First-principles data

Compound	Symmetry	Case	Method	Remark	Result	measured
ordered InSe0.5S0.5	#187	In-site Cd (next to 1 In and 3 Se), sublattice concentration 1/16	r²SCAN+D3(BJ)	doubtful: the moment doesn't fit the electron count, so bands are partly filled on this k-mesh	net spin magnetisation per cell 0.556 μB; largest atomic spin magnetic moment 0.034 μB	-
PdNiGeSi	#25	(110) surface, 7.0-Å-thick slab	DFT (PBE)	-	electron work function 4.58 eV	-
carbon	#166	nanosheet, 1-layer-thick film	vdW-DF-cx	doubtful	electron work function 4.46 eV	C (P63/mmc): work function = 4.8 eV (film, 7 layers, Kelvin probe force microscopy in ultra-high vacuum)
indium monoarsenide	-	film, in (110) orientation,, ≈9 Å thick, As → Sb substitution at the outermost As sites	HSE06@PBE	-	calculated energy band gap 1.18 eV	-